DFT results

Q: What does revTPSS give for C1 Mo1 N1 Ta1 (space group P3m1, trigonal) ([0001]–[1-100] shear strain: +3.6%)?
A: The DOS within ~0.2 eV of E_F is 0.259 states/eV per atom and the ⟨v_F⟩ is 3.535 10⁵ m/s.

Q: What does PBE give for Fe7Ge4 (space group P-6m2)?
A: The magnetic moment per atom is 1.2 Bohr magnetons per atom.

Task: estimate the PBE0@PBE result for Pd3 Rb2 Se4 (space group Fddd, orthorhombic).
Answer: calculated energy gap 2.5 eV

Task: estimate the PBE result for LiPdGa6 (space group P4/mmm).
Answer: ρ 5.814 g/cm^3, mean NN distance 2.631 Å, lattice constant a 4.092 Å, c lattice constant 9.068 Å and average nearest-neighbor distance at the 16-coordinate Li site 3.365 Å

Q: What does PET-OMat-S (machine-learned potential) give for Hf1 O5 W1 (space group Pmn21, orthorhombic)?
A: The wavenumber of the lowest-lying optical phonon at the Brillouin zone centre (negative if imaginary) is -59.27 cm-1.

Q: What does SevenNet-l3i5 (machine-learned potential) give for Mg1 O6 Zn5 (space group Cm, monoclinic)?
A: The bulk modulus B_0 is 128 GPa.

In experiments on C1 Si1 (R3m) at ambient pressure, the volume is 10.35 Å³/atom (diffraction).
Q: What does LDA give for C1 Si1 (space group P3m1, trigonal) (at a pressure of 0.5 GPa)?
A: The volume is 10 Å3/atom.

Task: estimate the PBEsol result for a 2D slab of Bi2 Ge1 Te4 (-1.6% equibiaxial in-plane strain) (remark: without LO-TO splitting).
Answer: highest optical phonon frequency at Γ 187 cm-1

Task: estimate the PBE+D3(BJ) result for Cl4 Zr1 (space group P2/c, monoclinic) (uniaxially strained by -4.5% along [010]).
Answer: ε_s 6

Task: estimate the MACE-MPA-0 (machine-learned potential) result for As1 Ga1 In1 P1 (space group P3m1, trigonal) (under biaxial strain of -0.8% in the (0001) plane).
Answer: wavenumber of the lowest-lying optical phonon at the Brillouin zone centre (negative if imaginary) 58.69 cm-1

Q: What does r2SCAN give for Ta6C2N (space group P312) (+1.5% biaxial strain in the (0001) plane, other dimensions held)?
A: The DOS within ~0.2 eV of E_F is 0.319 states/eV per atom.

Q: What does PBE give for Hf1 Si4 Ti1 Zr2 (space group Pm, monoclinic) (uniaxially strained by -1% along [001])?
A: The volume is 17 Å3/atom.